Calculations on Bi2OS2 (P4/nmm, tetragonal) with HSE06+D3 yield a calculated Eg of 1.21 eV. Experimentally, Bi2OS2 (P4/nmm) has an optical gap of 0.99 eV (from a Tauc plot that assumes a direct transition, at an unstated temperature, by diffuse reflectance, on a powder).
Calculations on the (100) face of Nb6AgBi (Pm-3, cubic) with r2SCAN (remark: on the Nb side of (100), next to Nb) yield a r2SCAN final-state (FS) energy of H2O split into neighbouring adsorbates of -2.46 eV.